First-principles data

At the MACE-MPA-0+D3(BJ) (machine-learned potential) level, AuAlS2 (space group P42/m) shows a V/N of 24 Å^3/atom. At the PBEsol level, hexagonal SnPdBa (space group P6₃/mmc, hexagonal) shows a V/N of 29 Å^3/atom. According to MEAM (force field), monoclinic Ni₆Co₂FeMn (space group Pm, monoclinic) has a V/N of 11 Å^3/atom. According to LDA, hexagonal NbTi₂C₂Si (space group P6̄m2, hexagonal) has a V/N of 12 Å^3/atom. At the GFN1-xTB (tight binding) level, trigonal GeSn₆C (space group P3m1, trigonal) shows a V/N of 27 Å^3/atom. According to rSCAN, orthorhombic MoTaAs₂ (space group Imm2, orthorhombic) ((100)-plane biaxial strain: +2%) has a V/N of 17 Å^3/atom. According to PET-OMat-S (machine-learned potential), orthorhombic FeV₂ (space group Fddd, orthorhombic) has a V/N of 12 Å^3/atom. At the r2SCAN level, CsCl-type AlRu (uniaxially strained by -1.2% along [001]) shows a V/N of 13 Å^3/atom. Experiment gives unstrained AlRu (Pm-3m) a volume of 13.39 Å³/atom (diffraction). According to WC, orthorhombic TiAg₂Li₂S₄ (space group C222, orthorhombic) has a V/N of 23 Å^3/atom. According to r2SCAN, rhombohedral AlSc₂YN₄ (space group R3m, rhombohedral) has a V/N of 11 Å^3/atom. According to PBEsol, orthorhombic Nb₃C (space group Immm, orthorhombic) has a V/N of 15 Å^3/atom. According to PET-OMat-S (machine-learned potential), rhombohedral ordered CdS₀.₂₅Se₀.₅Te₀.₂₅ (space group R3m, rhombohedral) has a V/N of 30 Å^3/atom.